{"compound": "InSbSe3", "system": "point defect Ti_In in a sheet, 1 in every 4 substituted", "method": "r²SCAN", "lattice constant b [Å]": 6.867, "height between the outermost atoms [Å]": 6.967, "mean distance from the doped site to its 6 nearest neighbours [Å]": 2.675}
{"compound": "AgNCO", "space_group": "P2_1/m", "method": "r²SCAN+D3(BJ)", "remark": "doubtful: two programs disagree under rev-vdW-DF2", "lattice constant b [Å]": 6.137, "measured": "a = 5.474, b = 6.378, c = 3.417 Å (neutron powder diffraction, on the paper's own axes)"}
{"compound": "PtTeS4", "space_group": "P-1", "method": "rVV10", "remark": "doubtful", "lattice constant b [Å]": 6.660}
{"compound": "TaVSe5", "space_group": "Pmn2_1", "method": "HSE06+D3", "remark": "doubtful: two programs disagree under rev-vdW-DF2", "lattice constant b [Å]": 6.447}